At the r²SCAN level, rhombohedral Ca4RuO6 (R-3c, #167) shows a pressure dependence ∂ν_i/∂P of the highest-frequency vibration of 4.9 cm-1/GPa, a mode Grüneisen parameter γ of the highest optical phonon of 0.89, a minimum mode Grüneisen parameter for frequencies at or above 50 cm-1 of 0.75 and an elastic bulk modulus of 117 GPa.
When GaSe (P-6m2) is measured, the bulk modulus is 34 GPa (give or take 2, by compression). According to r²SCAN+rVV10, 3R-GaSe has a pressure dependence ∂ν_i/∂P of the highest-frequency vibration of 4.4 cm-1/GPa, a mode Grüneisen parameter γ of the highest optical phonon of 0.37, a minimum mode Grüneisen parameter for frequencies at or above 50 cm-1 of 0.21 and an elastic bulk modulus of 26 GPa.
According to r²SCAN, Hf3SiO8 (P-43m) has a pressure dependence ∂ν_i/∂P of the highest-frequency vibration of 3.5 cm-1/GPa, a mode Grüneisen parameter γ of the highest optical phonon of 1.06, a minimum mode Grüneisen parameter for frequencies at or above 50 cm-1 of 0.07 and an elastic bulk modulus of 253 GPa.
According to r²SCAN, orthorhombic CaScO(BO3) (Pnma, #62) has a pressure dependence ∂ν_i/∂P of the highest-frequency vibration of 5.9 cm-1/GPa, a mode Grüneisen parameter γ of the highest optical phonon of 0.52, a minimum mode Grüneisen parameter for frequencies at or above 50 cm-1 of -0.7 and an elastic bulk modulus of 120 GPa.
At the r²SCAN+U level, triclinic Fe2P2O7 (P-1, #2) shows a pressure dependence ∂ν_i/∂P of the highest-frequency vibration of 7.7 cm-1/GPa, a mode Grüneisen parameter γ of the highest optical phonon of 0.65 and an elastic bulk modulus of 94 GPa.
According to r²SCAN+rVV10, MgHg3Te4 (P-43m) has a pressure dependence ∂ν_i/∂P of the highest-frequency vibration of 10.8 cm-1/GPa, a mode Grüneisen parameter γ of the highest optical phonon of 1.81, a minimum mode Grüneisen parameter for frequencies at or above 50 cm-1 of 1.4 and an elastic bulk modulus of 42 GPa.
According to r²SCAN, orthorhombic Sc2Mo3O12 has a pressure dependence ∂ν_i/∂P of the highest-frequency vibration of 4.9 cm-1/GPa, a mode Grüneisen parameter γ of the highest optical phonon of 0.15 and an elastic bulk modulus of 30 GPa.
According to r²SCAN, YHf3N4 (P63/mmc) has a pressure dependence ∂ν_i/∂P of the highest-frequency vibration of 3.6 cm-1/GPa, a mode Grüneisen parameter γ of the highest optical phonon of 1.62, a minimum mode Grüneisen parameter for frequencies at or above 50 cm-1 of 1.39 and an elastic bulk modulus of 242 GPa.
According to r²SCAN, tetragonal ThPd2Si2 (I4/mmm, #139) has a pressure dependence ∂ν_i/∂P of the highest-frequency vibration of 6.3 cm-1/GPa, a mode Grüneisen parameter γ of the highest optical phonon of 2.32, a minimum mode Grüneisen parameter for frequencies at or above 50 cm-1 of 1.75 and an elastic bulk modulus of 155 GPa.
According to r²SCAN, trigonal LaAlSi2 (P-3m1, #164) has a pressure dependence ∂ν_i/∂P of the highest-frequency vibration of 6.4 cm-1/GPa, a mode Grüneisen parameter γ of the highest optical phonon of 1.34, a minimum mode Grüneisen parameter for frequencies at or above 50 cm-1 of 0.3 and an elastic bulk modulus of 80 GPa.
At the r²SCAN level, Cu3Au-type TiZn3 shows a pressure dependence ∂ν_i/∂P of the highest-frequency vibration of 4.2 cm-1/GPa, a mode Grüneisen parameter γ of the highest optical phonon of 1.73, a minimum mode Grüneisen parameter for frequencies at or above 50 cm-1 of 1.73 and an elastic bulk modulus of 112 GPa.
According to r²SCAN, Ba2PO3N (Pnma) has a pressure dependence ∂ν_i/∂P of the highest-frequency vibration of 8.3 cm-1/GPa, a mode Grüneisen parameter γ of the highest optical phonon of 0.60, a minimum mode Grüneisen parameter for frequencies at or above 50 cm-1 of 0.2 and an elastic bulk modulus of 79 GPa.
At the r²SCAN+rVV10 level, monoclinic Bi(HSeO3)(SeO3) (Cc, #9) shows a pressure dependence ∂ν_i/∂P of the highest-frequency vibration of -22.6 cm-1/GPa, a mode Grüneisen parameter γ of the highest optical phonon of -0.17, a minimum mode Grüneisen parameter for frequencies at or above 50 cm-1 of -0.17 and an elastic bulk modulus of 24 GPa.
In the lab, Nd2O3 (P-3m1) shows a bulk modulus of 136 GPa (powder, high-pressure equation of state). At the r²SCAN level, C-type Nd2O3 shows a pressure dependence ∂ν_i/∂P of the highest-frequency vibration of 5.9 cm-1/GPa, a mode Grüneisen parameter γ of the highest optical phonon of 1.43, a minimum mode Grüneisen parameter for frequencies at or above 50 cm-1 of -1.3 and an elastic bulk modulus of 133 GPa.
At the r²SCAN level, cubic Zn4P6N12Te (I-43m, #217) shows a pressure dependence ∂ν_i/∂P of the highest-frequency vibration of 5.8 cm-1/GPa, a mode Grüneisen parameter γ of the highest optical phonon of 0.85, a minimum mode Grüneisen parameter for frequencies at or above 50 cm-1 of -0.22 and an elastic bulk modulus of 167 GPa.
At the r²SCAN level, Sr2AlNbO6 (Fm-3m) shows a pressure dependence ∂ν_i/∂P of the highest-frequency vibration of 6.3 cm-1/GPa, a mode Grüneisen parameter γ of the highest optical phonon of 1.38, a minimum mode Grüneisen parameter for frequencies at or above 50 cm-1 of 0.7 and an elastic bulk modulus of 185 GPa.